First-principles data

With GFN1-xTB (tight binding), we obtain for NbTi3O8 (#10) (-1.5% biaxial strain in the (100) plane) a density of states N(E) averaged over approximately E_F ± 0.4 eV of 0.334 states/eV per atom, an E_strained − E_unstrained of 3.037 meV per atom and a direction-averaged in-plane stress σ_ip (positive for tension) of -3.556 GPa.

With AM05, we obtain for InAgSr2O4 (#123) an average volume per atom of 17.8 Å3/atom.

Calculations on 4H-Ge with LDA yield a wavenumber of the lowest-lying optical phonon at the Brillouin zone centre (negative if imaginary) of 49.95 cm-1.

With rigid-ion Morse (force field), we obtain for Mg3MnO4 (C2/m) (+1.5% uniaxial strain along [001], other dimensions held) an E_strained − E_unstrained of 1.892 meV per atom and a uniaxial stress (tension positive) of 4.030 GPa.

Calculations on AlIr (#156) with PBE yield a density of states N(E) averaged over approximately E_F ± 0.2 eV of 0.519 states/eV per atom.

Calculations on NiPtGe (#194) with PBE yield a density of states N(E) averaged over approximately E_F ± 0.2 eV of 0.636 states/eV per atom.

With rev-vdW-DF2, we obtain for ScGe2SbTe5 (#156) (+2% biaxial strain in the (0001) plane) an E_strained − E_unstrained of 5.565 meV per atom and a direction-averaged in-plane stress σ_ip (positive for tension) of 1.514 GPa.

With LDA, we obtain for 2H-GaAs a bulk modulus B of 73 GPa. As measured, GaAs (F-43m) has a bulk modulus of 75.5 GPa (300 K, adiabatic).

With PBE, we obtain for Cd4SSeTe2 (#25) (remark: doubtful) a density of states N(E) averaged over approximately E_F ± 0.2 eV of 0.230 states/eV per atom.

Calculations on Rb2TeO3 (#12) with SevenNet-l3i5 (machine-learned potential) yield a ΔE_f of -1.50 eV/atom.

With PBE+D3(BJ), we obtain for GaSbS3 (#12) (remark: doubtful) a m_e* of 1.11 m0.

With r2SCAN+SOC, we obtain for Ti4TaHf3Si8 (#6) (remark: doubtful: the average over energy may be far from the value at the Fermi level itself, and can even change the other way) a density of states N(E) averaged over approximately E_F ± 0.4 eV of 0.333 states/eV per atom.

Calculations on Zr5C2P3 (#166) with PBEsol yield a ΔE_f of -1.19 eV/atom.

With PBE+D3(BJ), we obtain for InTe (#12) an average volume per atom of 30.2 Å3/atom. When InTe (Fm-3m) is measured, the volume is 29.22 Å³/atom (diffraction).

Calculations on ScTaInC (P3m1) (P3m1 order with 33% unlike pairs) with SevenNet-l3i5 (machine-learned potential) yield a Voigt–Reuss–Hill shear modulus of 60.01 GPa, a polycrystalline Young's modulus (Hill) of 155.4 GPa, a frequency of the highest optical mode at Γ in the computed cell of 558.5 cm-1, a relative energy vs. P-6m2 ordering of 0.753 meV per atom, a Poisson's ratio (Voigt–Reuss–Hill average) of 0.294 and an isotropic aggregate V_P of 4.864 km/s.

With r2SCAN+rVV10, we obtain for Hf3Ti2Zr2Si5 (#5) a density of states N(E) averaged over approximately E_F ± 0.4 eV of 0.620 states/eV per atom.

With r²SCAN, we obtain for Al3InP2As2 (#25) (at 1.5 GPa) an average volume per atom of 22.5 Å3/atom.

Calculations on In2PAs (#160) (-2.4% biaxial strain in the (11-20) plane) with GFN1-xTB (tight binding) yield an average volume per atom of 26.6 Å3/atom.

With HSE06@PBE, we obtain for Zn2MgO3 (#156) (-3% biaxial strain in the (10-10) plane) a calculated E_g^dir of 2.987 eV. As measured, Zn2MgO3 (alloy, P63mc) has a band gap of 3.99 eV (film, optical transmission).

Calculations on As2Se3 (#166) with PBE+D3(BJ) yield a wavenumber of the lowest-lying optical phonon at the Brillouin zone centre (negative if imaginary) of 67.57 cm-1.

With GFN1-xTB (tight binding), we obtain for SiC (#156) an average volume per atom of 12.2 Å3/atom. In the lab, SiC (R3m) shows a volume of 10.35 Å³/atom (diffraction).

Calculations on Mg2GeSnO6 (Cc) (+0.5% biaxial strain in the (100) plane) with AM05 yield a m_e* of 0.36 m0.

With GFN1-xTB (tight binding), we obtain for wurtzite GaN (P63mc) (at 1.5 GPa) an average volume per atom of 12.8 Å3/atom. As measured, GaN (P63mc) at ambient pressure has a volume of 11.52 Å³/atom (diffraction).

Calculations on PtHfS4 (#10) (+0.8% uniaxial strain along [001]) with HSE06@PBE yield a calculated E_g^dir of 1.827 eV.

Calculations on KCsTe (#216) (on the lattice of CsKSe) with PBEsol yield a static dielectric constant κ of 5.5.

Calculations on rutile-type MgF2 with PBE+D3(BJ) yield a calculated E_g^dir of 6.941 eV. Measurements on it find a band gap of 12.4 eV (reflectance).

Calculations on face-centered cubic Ru with r²SCAN yield a density of states N(E) averaged over approximately E_F ± 0.2 eV of 1.039 states/eV per atom, a mean Fermi velocity ⟨v_F⟩ of 7.090 10⁵ m/s, a Voigt–Reuss–Hill shear modulus of 193.4 GPa, a polycrystalline Young's modulus (Hill) of 485.9 GPa, an elastic constant C11 of 501.4 GPa and an elastic constant C12 of 247.4 GPa. When Ru (P63/mmc) is measured, the shear modulus is 190.9 GPa (single crystal, 295 K) and the Young's modulus is 411.88 GPa.

With PBEsol, we obtain for wurtzite ZnSe (#186) (remark: without LO-TO splitting) a top zone-centre optical mode of 213 cm-1. Experimentally, ZnSe (zinc blende, F-43m) has a highest zone-centre phonon of 205 cm⁻¹ (powder, 300 K, Raman scattering).

Calculations on HfTi2VO8 (P-4m2) (+3.6% biaxial strain in the (001) plane) with LAK yield a magnetic moment of 0.08 μB/atom.

Calculations on SiGe3N4O2 (P1) (-0.8% uniaxial strain along [010]) with PBE0@PBE yield a calculated band-gap energy of 5.35 eV.

With r2SCAN+D3(BJ)-ATM, we obtain for rutile VO2 (#136) an elastic constant C44 of 133.1 GPa, a largest on-site spin moment of 0.886 μ_B and a Poisson's ratio (Voigt–Reuss–Hill average) of 0.283.

Calculations on TaW (P2/m) (+0.5% uniaxial strain along [100]) with r²SCAN yield a longest Ta bond length in the first coordination shell of 3.334 Å and a mean lateral strain ε_lat of -0.183 %.